First-principles data

SrFe2O3 (Cmmm) by PBEsol -> ρ$_{calc}$ 5.367 g/cm³, average nearest-neighbor distance ⟨d$_{NN}$⟩ 2.018 Å, lattice parameter along the a axis 3.846 Å, unit cell dimension b 11.45 Å, unit cell dimension c 3.475 Å, average nearest-neighbor distance at the 4-coordinate Fe site 1.914 Å
ZrCo$_3$B$_2$ (No. 191) by PBE -> ρ$_{calc}$ 7.757 g/cm³, average nearest-neighbor distance ⟨d$_{NN}$⟩ 2.191 Å, lattice parameter along the a axis 4.845 Å, unit cell dimension c 3.050 Å, average nearest-neighbor distance at the 20-coordinate Zr site 2.862 Å [observed: a = 4.863, c = 3.043 Å (diffraction)]
ordered Ga$_{0.75}$Al$_{0.25}$N (No. 156) by r2SCAN -> ρ$_{calc}$ 5.426 g/cm³, average nearest-neighbor distance ⟨d$_{NN}$⟩ 1.925 Å, lattice parameter along the a axis 3.167 Å, unit cell dimension c 10.29 Å, average nearest-neighbor distance at the 4-coordinate N site 1.937 Å
ZrSi$_2$O$_6$ (No. 5) by PBE -> ρ$_{calc}$ 2.751 g/cm³, average nearest-neighbor distance ⟨d$_{NN}$⟩ 1.668 Å, lattice parameter along the a axis 9.974 Å, unit cell dimension b 5.002 Å, unit cell dimension c 5.894 Å, lattice angle β of the conventional cell 91.82 °
HgZn$_5$Se$_3$Te$_3$ (No. 156) by PBEsol -> ρ$_{calc}$ 6.087 g/cm³, average nearest-neighbor distance ⟨d$_{NN}$⟩ 2.522 Å, lattice parameter along the a axis 4.173 Å, unit cell dimension c 20.75 Å, average nearest-neighbor distance at the 4-coordinate Hg site 2.751 Å
W3MoSe8 (Cmcm) by PBE+D3(BJ) -> ρ$_{calc}$ 8.922 g/cm³, average nearest-neighbor distance ⟨d$_{NN}$⟩ 2.533 Å, lattice parameter along the a axis 6.562 Å, unit cell dimension b 11.37 Å, unit cell dimension c 12.77 Å
MoHfS$_4$ (No. 65) by r2SCAN -> ρ$_{calc}$ 5.401 g/cm³, average nearest-neighbor distance ⟨d$_{NN}$⟩ 2.429 Å, lattice parameter along the a axis 8.420 Å, unit cell dimension b 8.489 Å, unit cell dimension c 3.464 Å, average nearest-neighbor distance at the 6-coordinate Hf site 2.504 Å
TiLi$_2$Al (No. 225) by PBEsol -> ρ$_{calc}$ 2.550 g/cm³, average nearest-neighbor distance ⟨d$_{NN}$⟩ 2.658 Å, lattice parameter along the a axis 6.137 Å, average nearest-neighbor distance at the 8-coordinate Li site 2.658 Å
Hf2TaTiO8 (Pmm2) by PBEsol -> ρ$_{calc}$ 9.412 g/cm³, average nearest-neighbor distance ⟨d$_{NN}$⟩ 2.011 Å, lattice parameter along the a axis 3.511 Å, unit cell dimension b 3.517 Å, unit cell dimension c 10.20 Å, average nearest-neighbor distance at the 4-coordinate Ta site 1.993 Å
Ge$_2$In$_2$Te$_5$ (No. 164) by rVV10 -> ρ$_{calc}$ 6.068 g/cm³, average nearest-neighbor distance ⟨d$_{NN}$⟩ 2.982 Å, lattice parameter along the a axis 4.335 Å, unit cell dimension c 17.03 Å, average nearest-neighbor distance at the 3-coordinate In site 2.928 Å
Hf$_2$PtZn (No. 99) by PBE -> ρ$_{calc}$ 13.97 g/cm³, average nearest-neighbor distance ⟨d$_{NN}$⟩ 2.805 Å, lattice parameter along the a axis 3.367 Å, unit cell dimension c 6.473 Å, average nearest-neighbor distance at the 14-coordinate Hf site 3.117 Å
NbW$_2$RuO$_8$ (No. 65) by PBE -> ρ$_{calc}$ 8.402 g/cm³, average nearest-neighbor distance ⟨d$_{NN}$⟩ 1.993 Å, lattice parameter along the a axis 6.905 Å, unit cell dimension b 6.968 Å, unit cell dimension c 5.665 Å, average nearest-neighbor distance at the 6-coordinate Ru site 2.039 Å
CuRhAl (No. 156) by PBEsol -> ρ$_{calc}$ 8.093 g/cm³, average nearest-neighbor distance ⟨d$_{NN}$⟩ 2.519 Å, lattice parameter along the a axis 2.755 Å, unit cell dimension c 6.037 Å, average nearest-neighbor distance at the 12-coordinate Cu site 2.675 Å
Sc3GaAlN5 (R3m) by PBE -> ρ$_{calc}$ 4.756 g/cm³, average nearest-neighbor distance ⟨d$_{NN}$⟩ 2.176 Å, lattice parameter along the a axis 3.116 Å, unit cell dimension c 37.56 Å, average nearest-neighbor distance at the 6-coordinate Ga site 2.164 Å
pyrite-type PtSb$_2$ (No. 205), (001)-plane biaxial strain: +3% by r2SCAN -> ρ$_{calc}$ 10.12 g/cm³, average nearest-neighbor distance ⟨d$_{NN}$⟩ 2.711 Å, shortest bond length from Pt to its first coordination sphere 2.711 Å, maximum distance from Pt to its first-shell neighbors 2.759 Å, lattice strain Δd/d$_0$ of the (001) planes -1.242 % [observed: unstrained PtSb2 (geversite, Pa-3): density 10.91 g/cm³ (from X-ray cell)]
cubic perovskite KNiF$_3$ (No. 221), (001)-plane biaxial strain: -0.75% by PBE (remark: not the ground state) -> ρ$_{calc}$ 3.852 g/cm³, average nearest-neighbor distance ⟨d$_{NN}$⟩ 2.192 Å, shortest bond length from Ni to its first coordination sphere 2.020 Å, maximum distance from Ni to its first-shell neighbors 2.045 Å, lattice strain Δd/d$_0$ of the (001) planes 0.499 % [observed: unstrained KNiF3 (perovskite, Pm-3m): density 3.978 g/cm³ (298 K, X-ray density, X-ray powder diffraction)]
L11 NiCu (No. 166) by PBEsol -> ρ$_{calc}$ 9.448 g/cm³, average nearest-neighbor distance ⟨d$_{NN}$⟩ 2.470 Å, lattice parameter along the a axis 2.470 Å, unit cell dimension c 12.20 Å, average nearest-neighbor distance at the 12-coordinate Cu site 2.477 Å
RuWC$_2$ (No. 156) by PBEsol -> ρ$_{calc}$ 10.64 g/cm³, average nearest-neighbor distance ⟨d$_{NN}$⟩ 1.963 Å, lattice parameter along the a axis 3.148 Å, unit cell dimension c 5.617 Å, average nearest-neighbor distance at the 4-coordinate Ru site 1.954 Å
NbTa$_2$MoC$_4$ (No. 35) by PBE -> ρ$_{calc}$ 11.00 g/cm³, average nearest-neighbor distance ⟨d$_{NN}$⟩ 2.235 Å, lattice parameter along the a axis 5.740 Å, unit cell dimension b 6.043 Å, unit cell dimension c 5.213 Å, average nearest-neighbor distance at the 6-coordinate Ta site 2.264 Å
ordered GeS$_{0.25}$Se$_{0.75}$ (No. 123) by PBEsol -> ρ$_{calc}$ 5.552 g/cm³, average nearest-neighbor distance ⟨d$_{NN}$⟩ 2.720 Å, lattice parameter along the a axis 3.900 Å, unit cell dimension c 11.00 Å, average nearest-neighbor distance at the 6-coordinate Ge site 2.755 Å
VNiP (No. 216) by PBEsol -> ρ$_{calc}$ 5.998 g/cm³, average nearest-neighbor distance ⟨d$_{NN}$⟩ 2.329 Å, lattice parameter along the a axis 5.380 Å, average nearest-neighbor distance at the 4-coordinate P site 2.329 Å
Hf$_2$WSiO$_8$ (No. 119) by PBEsol -> ρ$_{calc}$ 8.236 g/cm³, average nearest-neighbor distance ⟨d$_{NN}$⟩ 1.817 Å, lattice parameter along the a axis 6.648 Å, unit cell dimension c 6.358 Å, average nearest-neighbor distance at the 4-coordinate W site 1.859 Å
TaVSe$_5$ (No. 107) by PBEsol -> ρ$_{calc}$ 4.108 g/cm³, average nearest-neighbor distance ⟨d$_{NN}$⟩ 2.333 Å, lattice parameter along the a axis 6.578 Å, unit cell dimension c 11.71 Å, average nearest-neighbor distance at the 2-coordinate Se site 2.387 Å
BaSnO$_3$ (No. 87) by r2SCAN -> ρ$_{calc}$ 5.992 g/cm³, average nearest-neighbor distance ⟨d$_{NN}$⟩ 2.101 Å, lattice parameter along the a axis 12.96 Å, unit cell dimension c 4.013 Å, average nearest-neighbor distance at the 4-coordinate Sn site 2.044 Å [observed: BaSnO3 (cubic, Pm-3m): density 7.24 g/cm³ (298 K)]